Simulation summary

Al3MoTi4 (space group I4/mmm, tetragonal) was studied in PET-OMat-S (machine-learned potential), where its formation energy per atom equals -0.35 eV/atom.

Rh3Ti2Mg (space group P4/mmm, tetragonal) was studied in rSCAN (remark: doubtful: it includes the strain energy of another functional's geometry), where its formation energy per atom equals -0.82 eV/atom.

Within optB86b-vdW, Ag2KAsCl6 (space group R-3, rhombohedral) (remark: doubtful: it includes the strain energy of another functional's geometry) is found to have a formation energy per atom of -0.97 eV/atom.

W2V (space group P-3m1, trigonal) was studied in PBEsol, where its resistivity ρ at 300 K equals 4.3 μΩ cm.

Within PBEsol, ordered Rb0.75K0.25I (space group Cmmm, orthorhombic) (-1% isotropic strain within the (001) plane) (remark: without LO-TO splitting) is found to have a maximum zone-center phonon frequency (no LO-TO splitting) of 104 cm^-1.

YScIn2N4 (space group Pmm2) was studied in PET-OMat-S+D3(BJ) (machine-learned potential) (remark: without LO-TO splitting), where its maximum zone-center phonon frequency (no LO-TO splitting) equals 573 cm^-1.

Rb2Ca2SbBi (space group P4mm) (+1.5% uniaxial strain along [100]) was studied in r2SCAN+D4, where its theoretical energy band gap equals 1.72 eV.

Within r2SCAN, Zn2STe (space group P3m1) (+3% uniaxial strain along [0001], other dimensions held) is found to have an elastic strain energy of 7.564 meV/atom and a stress along the uniaxial loading direction (positive for tension) of 3.607 GPa.

Within PBEsol, Pt2Mo3Fe3 (space group R32, rhombohedral) (remark: without LO-TO splitting) is found to have a maximum zone-center phonon frequency (no LO-TO splitting) of 260 cm^-1.

arsenopyrite-type FeAsTe (ε_[010] = -3%, uniaxial) was studied in r2SCAN, where its theoretical energy band gap equals 0.91 eV.

InTl2Cs3O6 (space group C2/m, monoclinic) was studied in HSE06, where its theoretical energy band gap equals 2.38 eV.

Within PBEsol, SnBa6S8 (space group Fm-3m, cubic) is found to have an atomic volume of 32.4 Å³ per atom.

Al3NiRu2 (space group Cmmm, orthorhombic) (at the lattice parameters of Ru2PtAl3) was studied in mBEEF, where its N(E) within ~0.2 eV of E_F equals 0.245 states/eV per atom.

Within PET-MAD-S 1.6 (machine-learned potential), NaRaSF (space group P4/nmm, tetragonal) is found to have a formation energy per atom of -2.56 eV/atom.

CaGa2S2Se2 (space group Cccm) was studied in PBEsol, where its polycrystalline transverse sound velocity equals 2.405 km/s and its θ_D from the mean sound velocity equals 279.9 K.

ZnAu2Sc2In3 (space group P-4m2, tetragonal) was studied in SevenNet-l3i5 (machine-learned potential) (remark: without LO-TO splitting), where its maximum zone-center phonon frequency (no LO-TO splitting) equals 173 cm^-1.

Within PBEsol, β-Ga2O3 (space group C2/m) (+2% biaxial strain in the (001) plane) is found to have an elastic strain energy of 8.635 meV/atom and a mean in-plane normal stress in the tension-positive convention of 6.490 GPa.

PbTiSr2O6 (space group C2/m, monoclinic) was studied in HSE06, where its average Pb-site bond length (6 nearest neighbors) equals 2.140 Å.

ordered WS0.75Se1.25 (space group P3m1, trigonal) was studied in rVV10, where its atomic volume equals 20.3 Å³ per atom.

Within HSE06, gallium vanadate (space group Cmcm, orthorhombic) is found to have a theoretical energy band gap of 4.77 eV.

Within r2SCAN+D3(BJ)-ATM+SOC, AlSc4C2Sb (space group P-6m2, hexagonal) is found to have a N(E) within ~0.2 eV of E_F of 0.327 states/eV per atom.

Within MS-PBEl, WRu4Al3 (space group I4/mmm) (-1.5% uniaxial strain along [100]) is found to have a N(E) within ~0.2 eV of E_F of 0.301 states/eV per atom.

Within HSE12s+SOC, AlPd2Ca (space group Pmmn, orthorhombic) is found to have a theoretical energy band gap of 0.00 eV.

A15 trimolybdenum silicide (space group Pm-3n, cubic) was studied in LDA (remark: without LO-TO splitting), where its maximum zone-center phonon frequency (no LO-TO splitting) equals 344 cm^-1.

Within PBEsol, germanium dioxide (space group Ibam, orthorhombic) is found to have an atomic volume of 14.9 Å³ per atom. Experimentally, GeO2 (P42/mnm) has a volume of 9.22 Å³/atom (diffraction).

Within PET-MAD-S 1.6 (machine-learned potential), CsFrAt2 (space group P4/mmm, tetragonal) (-0.8% isotropic strain within the (001) plane) is found to have an elastic strain energy of 0.401 meV/atom and a mean in-plane normal stress in the tension-positive convention of -0.136 GPa.

Nb2MoS6 (space group Cm) was studied in HSE06+D3(BJ), where its formation energy per atom equals -1.22 eV/atom.

PtScP (space group P-6m2, hexagonal) was studied in r2SCAN, where its formation energy per atom equals -1.35 eV/atom.

Within r2SCAN, TiW2Pt (space group Ama2) (remark: doubtful) is found to have an electron-phonon interaction constant lambda of 1.278 and an average distance an electron travels between collisions at room temperature of 1.453 nm.

AlZn3ScO6 (space group R3m, rhombohedral) was studied in rigid-ion Morse (force field), where its polycrystalline shear modulus in the Voigt-Reuss-Hill approximation equals 58.31 GPa, its Hill-averaged Young's modulus equals 158.0 GPa, its elastic tensor component C11 equals 261.9 GPa, its elastic tensor component C12 equals 154.8 GPa, its elastic tensor component C13 equals 127.4 GPa and its elastic tensor component C33 equals 288.6 GPa.

Within PET-OMAD-S (machine-learned potential), NiCu2 (space group I4/mmm) (-1.6% uniaxial strain along [110]) is found to have a lowest zone-center optical phonon frequency (negative if imaginary) of 149.9 cm^-1.

Ti4AuZn (space group P4/mmm) was studied in PBEsol, where its N(E) within ~0.2 eV of E_F equals 0.702 states/eV per atom, its polycrystalline shear modulus in the Voigt-Reuss-Hill approximation equals 60.01 GPa, its Hill-averaged Young's modulus equals 156.9 GPa, its elastic tensor component C11 equals 214.2 GPa, its elastic tensor component C12 equals 71.04 GPa and its elastic tensor component C13 equals 124.7 GPa.